[HSE06] rhombohedral CdInAsS (space group R3m): theoretical widest gap near the Fermi level = 0.856 eV, theoretical gap between filled and empty levels = 0.856 eV
[HISS] gamma-GaSe, Ir_{Ga} (site 2 of 2), sublattice concentration 1/14: theoretical widest gap near the Fermi level = 1.580 eV, theoretical gap between filled and empty levels = 1.580 eV, net spin moment of the cell = 2 μB, largest spin moment on one atom = 1.045 μB; vs experiment: undoped GaSe (R3m): band gap 2.0 eV
[PBEsol+D3(BJ)] tetragonal BeSe (space group P4/nmm), V_{Be}⁰, periodic cell with 64 atoms (remark: doubtful: the moment doesn't fit the electron count, so bands are partly filled on this k-mesh): theoretical widest gap near the Fermi level = 2.422 eV, theoretical gap between filled and empty levels = 0.000 eV; vs experiment: undoped BeSe (adamantine, F-43m): band gap 4.3 eV (300 K)
[revPBE0] monoclinic K2Ag2ZrS4 (space group C2), Zr_{Ag}⁰ (site 1 of 2), periodic cell with 36 atoms (remark: doubtful): theoretical widest gap near the Fermi level = 1.778 eV
[HSE06] rhombohedral Ba3La4O9 (space group R3), Sc_{La} (site 4 of 4), sublattice concentration 1/8: theoretical widest gap near the Fermi level = 4.430 eV, theoretical gap between filled and empty levels = 4.430 eV
[HSE06+D3(BJ)] HfZrSn2Se8 (space group P3m1), Sb substituting for Sn (site 1 of 2), 1 in 6: theoretical widest gap near the Fermi level = 0.316 eV, theoretical gap between filled and empty levels = 0.000 eV
[LDA] In5AlNP5 (space group Cm), neutral In vacancy (site 1 of 5), 24-atom cell (remark: doubtful: the moment doesn't fit the electron count, so bands are partly filled on this k-mesh): theoretical widest gap near the Fermi level = 0.351 eV, theoretical gap between filled and empty levels = 0.000 eV
[HSE12] tetragonal Zr3GeO8 (space group I-42m), Pt_{Ge}, sublattice concentration 1/4: theoretical widest gap near the Fermi level = 4.088 eV, theoretical gap between filled and empty levels = 4.088 eV
[HISS] orthorhombic NbVO5 (space group Pnma), Al_{V}, sublattice concentration 1/4 (remark: doubtful: the moment doesn't fit the electron count, so bands are partly filled on this k-mesh): theoretical widest gap near the Fermi level = 2.255 eV, theoretical gap between filled and empty levels = 0.000 eV, net spin moment of the cell = 1 μB, largest spin moment on one atom = 0.545 μB
[B1WC] triclinic RbBr4 (space group P1): theoretical widest gap near the Fermi level = 3.064 eV, theoretical gap between filled and empty levels = 3.064 eV
[B3LYP] tetragonal Ga3Al2N2P3 (space group I-4m2), N_{P}⁰ (next to 4 Ga), periodic cell with 50 atoms: theoretical widest gap near the Fermi level = 1.355 eV, theoretical gap between filled and empty levels = 1.355 eV
[mBJ] rhombohedral Na3InCl6 (space group R3): theoretical widest gap near the Fermi level = 5.530 eV, theoretical gap between filled and empty levels = 5.530 eV
[HSE06] rhombohedral SrNi2As2O8 (space group R-3): theoretical widest gap near the Fermi level = 4.624 eV, theoretical gap between filled and empty levels = 4.624 eV, largest spin moment on one atom = 1.751 μB
[r2SCAN] FrLiMgTe2 (space group I-4m2), Cs substituting for Fr, 1 in 5: theoretical widest gap near the Fermi level = 2.951 eV, theoretical gap between filled and empty levels = 2.951 eV
[HSE06] trigonal AlGeP (space group P3m1): theoretical widest gap near the Fermi level = 1.335 eV, theoretical gap between filled and empty levels = 1.335 eV
[HSE06] In7Te10 (space group R32): theoretical widest gap near the Fermi level = 1.683 eV, theoretical gap between filled and empty levels = 1.683 eV
[GW (G0W0@r2SCAN)] orthorhombic Cs2IrOCl5 (space group Cmcm), Se_{O}, sublattice concentration 1/4: theoretical widest gap near the Fermi level = 2.693 eV, theoretical gap between filled and empty levels = 2.693 eV
[LDA] stishovite (SiO2) (space group P42/mnm), Au substituting for Si, 1 in 16: theoretical widest gap near the Fermi level = 3.106 eV, theoretical gap between filled and empty levels = 0.331 eV; vs experiment: undoped SiO2 (P42/mnm): optical gap 8.75 eV (single crystal, 290 K, optical absorption threshold)
[M06-SX] orthorhombic BaSn2O3 (space group Pnna): theoretical widest gap near the Fermi level = 1.716 eV, theoretical gap between filled and empty levels = 1.716 eV
[CAM-B3LYP] orthorhombic Mg3V2O8 (space group Cmce): theoretical widest gap near the Fermi level = 8.347 eV, theoretical gap between filled and empty levels = 8.347 eV; vs experiment: optical gap 3.85 eV (fundamental absorption boundary, optical absorption)
[AM05] monoclinic In3Al5N8 (space group Cm), V_{In}⁰ (site 3 of 3), periodic cell with 48 atoms: theoretical widest gap near the Fermi level = 0.994 eV, theoretical gap between filled and empty levels = 0.225 eV
[DD-PBE0] In2GaAl3As6 (space group P1): theoretical widest gap near the Fermi level = 1.283 eV, theoretical gap between filled and empty levels = 1.283 eV
[N12-SX] Ba3Sn2O7 (space group I4/mmm), In substituting for Sn, 1 in 4: theoretical widest gap near the Fermi level = 3.174 eV, theoretical gap between filled and empty levels = 0.152 eV, net spin moment of the cell = 0.999 μB, largest spin moment on one atom = 0.453 μB
[HISS] LuSb2O4Cl (space group P4/mmm), S substituting for O, 1 in 16 (remark: doubtful: the cells may differ in a second way, such as a distortion that only some of them made, so their differences needn't come from the stated change): theoretical widest gap near the Fermi level = 3.722 eV, theoretical gap between filled and empty levels = 3.722 eV